Computed values

PBE gives V2TaCN2 (space group Amm2) (-1.6% equibiaxial strain in (001)) a cell volume per atom of 9.4 Å3/atom.

PET-MAD-S 1.6 (machine-learned potential) predicts that ZnSiN2 (space group R3m) has a cell volume per atom of 10.4 Å3/atom.

PBEsol predicts that Cs2Pb2Br5I (space group Cmmm) has a cell volume per atom of 42.0 Å3/atom.

r²SCAN predicts that MgCd3S3Se (space group R3m) has a cell volume per atom of 25.5 Å3/atom.

SevenNet-l3i5 (machine-learned potential) predicts that SeO2 (space group P41212) has a cell volume per atom of 16.2 Å3/atom. In experiments on SeO2 (P42/mbc), the volume is 14.75 Å³/atom (286 K, diffraction).

Stillinger-Weber (force field) gives Zn2HgCd3S6 (space group Cm) (+2.4% uniaxial deformation along [100]) a cell volume per atom of 23.3 Å3/atom.

PBE+D3(BJ) gives WMoSe2Te2 (space group P3m1) a cell volume per atom of 21.9 Å3/atom.

GFN1-xTB (tight binding) predicts that InAl2As3 (space group P3m1) (+2.4% uniaxial strain along [0001]) has a cell volume per atom of 23.3 Å3/atom.

LDA gives Zr5C2As3 (space group R-3m) a cell volume per atom of 16.3 Å3/atom.

MACE-MPA-0 (machine-learned potential) predicts that RhCuAl4 (space group P4/mmm) has a cell volume per atom of 16.6 Å3/atom.

PBEsol predicts that ceria (CeO2) (+1% equibiaxial strain in (111)) has a cell volume per atom of 13.2 Å3/atom. Experiment gives unstrained CeO2 (Fm-3m) a volume of 13.18 Å³/atom (298 K, diffraction).

PBEsol predicts that SiC2 (space group P-3m1) (-1% equibiaxial strain in (0001)) has a cell volume per atom of 8.9 Å3/atom.

PET-OMat-S (machine-learned potential) predicts that WCrN2 (space group P-6m2) has a cell volume per atom of 9.6 Å3/atom.

LDA predicts that SiGe (space group P-3m1) (+2.4% equibiaxial strain in (11-20)) has a cell volume per atom of 21.6 Å3/atom.

PBE+D3(BJ) gives Au2Sr (space group P6/mmm) a cell volume per atom of 24.9 Å3/atom. When Au2Sr (Imma) is measured, the volume is 24.15 Å³/atom (diffraction).

Stillinger-Weber (force field) predicts that Zn4S3Se (space group Pm) has a cell volume per atom of 20.6 Å3/atom.